We ran HSEsol on a sheet of PtSnMoSe6 [R3] (1 layer) and found that its calculated minimum direct band gap is 0.821 eV.
We ran LDA on V2RuIrO8 [P2/m] and found that its ρ_calc is 7.400 g/cm3, its average nearest-neighbour interatomic distance is 1.888 Å, its cell parameter a is 4.531 Å, its cell parameter along the b axis is 2.859 Å, its unit-cell edge length c is 9.061 Å and its lattice angle β of the conventional cell is 90.40 °.
We ran HSE06 on In substituting for Pt in a sheet of PtSe2 (8.33% In) and found that its ionisation energy is 6.13 eV.
We ran PBE+D3(BJ) on In2GaAlN4 [Cm] and found that its calculated largest E_g near the Fermi energy is 0.758 eV and its calculated HOMO-LUMO gap is 0.758 eV.
We ran PBE+D3(BJ) on a neutral Cu interstitial in W2S3Se [P3m1] (under +1% of biaxial strain in the (0001) plane, 24-atom cell) and found that its calculated largest E_g near the Fermi energy is 0.478 eV and its calculated HOMO-LUMO gap is 0.000 eV.
When a (11-20) slab of L11 NiCu (6.2 Å film) is calculated with EAM (force field), the surface energy is 2.79 J/m^2.
We ran HSEsol on Si_Ge^{0} (next to 2 Ge and 2 Si) in Ge3Si [Imm2] (32-atom cell) and found that its calculated largest E_g near the Fermi energy is 0.693 eV and its calculated HOMO-LUMO gap is 0.693 eV.
We ran PBE on GaScO3 [R-3] and found that its volume per atom is 11.1 A^3/atom.
When PbGe7 [P3m1] is calculated with GFN1-xTB (tight binding), the N(E) within ~0.4 eV of E_F is 0.138 states/eV per atom.
We ran HSE06@PBE on a (010) slab of Ta2O5 (tantalum(V) oxide) [Pmmn] (19.7 Å film) and found that its calculated minimum direct band gap is 3.911 eV. In experiments on bulk Ta2O5 (Amm2), the band gap is 4.0 eV (powder, diffuse reflectance).
We ran PBEsol on ScAlN2 [Cm] and found that its maximum zone-centre phonon frequency ω_max of the modelled cell is 684.0 cm-1.
We ran PBE on the (110) surface of NbW6 [C2/m] (4.4 Å film) and found that its workfunction is 4.52 eV.
When a (111) slab of Cu (copper) [Fm-3m] (10.3 Å film) is calculated with SevenNet-l3i5 (machine-learned potential), the surface energy is 1.39 J/m^2. When Cu (fcc, Fm-3m) is measured, the mean surface energy is 1.7 J/m².
We ran r2SCAN on a (0001) slab of Cu2HfP2 [P-3m1] (18.2 Å film) (remark: doubtful: it includes the strain energy of another functional's geometry) and found that its surface energy is 0.71 J/m^2.
We ran SevenNet-l3i5 (machine-learned potential) on 2H-SiGe and found that its volume per atom is 21.9 A^3/atom.
We ran PBE on Hf3W3C5N [P31m] and found that its N(E) within ~0.4 eV of E_F is 0.485 states/eV per atom.
When a (001) slab of TaNb2Al9 [Immm] (5.7 Å film) is calculated with r2SCAN, the workfunction is 4.43 eV.
When Sc_Zr in Hf3Zr2N5 [C2/m] (1 in 6) is calculated with PBE, the N(E) within ~0.4 eV of E_F is 0.308 states/eV per atom.
When a (100) slab of In3P2Sb [I-4m2] (6.5 Å film) is calculated with PBEsol, the average nearest-neighbour interatomic distance is 2.593 Å, the slab thickness between the outermost nuclei is 5.178 Å and the shortest interatomic distance is 2.541 Å.
When ZrMoS4 [P-6m2] is calculated with PBE+D3(BJ), the N(E) within ~0.4 eV of E_F is 0.184 states/eV per atom.
When ScNi6C2TeS [Pm] is calculated with r2SCAN, the N(E) within ~0.4 eV of E_F is 0.508 states/eV per atom.
We ran HSEsol on V_W^{0} (site 1 of 2) in MoW3S8 [Imm2] (24-atom cell) (remark: doubtful: the moment doesn't fit the electron count, so bands are partly filled on this k-mesh) and found that its calculated HOMO-LUMO gap is 0.000 eV, its net spin magnetisation per cell is 1.529 μ_B and its largest local spin magnetic moment μ_spin is 0.194 μ_B.
We ran PET-MAD-S 1.6+D3(BJ) (machine-learned potential) on a (11-20) slab of InGaP2 [P3m1] (4.0 Å film) and found that its surface energy is 0.70 J/m^2.
We ran PBE0 on a 2D sheet of GeBiInTe4 (under +1% of biaxial strain in its plane) and found that its calculated largest E_g near the Fermi energy is 1.467 eV and its calculated HOMO-LUMO gap is 1.467 eV.
When CrCo3O8 [R-3m] is calculated with PBE+D3(BJ), the volume per atom is 10.2 A^3/atom.
When As substituting for Ge in Si4C2SnGe [Pm] (1 in 4) is calculated with PBE, the cell parameter a is 5.111 Å, the cell parameter along the b axis is 3.689 Å, the unit-cell edge length c is 7.264 Å, the average nearest-neighbor distance at the 3-coordinate dopant site is 2.192 Å and the relative variation of the volume per atom is 0.598 %.
We ran HSE06 on a (10-10) slab of wurtzite magnesia [P6_3mc] (11.4 Å film) and found that its ionisation energy is 6.54 eV. When MgO (Fm-3m) is measured, the ionisation energy is 6.7 eV (MIES).
We ran PBEsol on a (11-20) slab of CdZnSe2 [P3m1] (4.1 Å film) and found that its average nearest-neighbour interatomic distance is 2.419 Å, its slab thickness between the outermost nuclei is 2.704 Å and its shortest interatomic distance is 2.368 Å.
We ran PET-MAD-S 1.6 (machine-learned potential) on TiGe3O8 [P3m1] (remark: doubtful: the cell and its end members may not have kept one structure) and found that its mixing enthalpy with respect to P63/mmc TiO2 and P63/mmc GeO2 is -23.00 meV/atom.
When a (001) slab of S (sulphur) [Pm-3m] (20.3 Å film) is calculated with PBEsol (remark: doubtful: the cells may differ in a second way, such as a distortion that only some of them made, so their differences needn't come from the stated change), the N(E) within ~0.2 eV of E_F is 0.443 states/eV per atom.
When a (11-20) slab of Sn2SSe [R-3m] (4.1 Å film) is calculated with HSE06, the ionisation energy is 5.23 eV.
We ran LDA on In2Ga2SbP3 [Cmm2] and found that its volume per atom is 24.1 A^3/atom.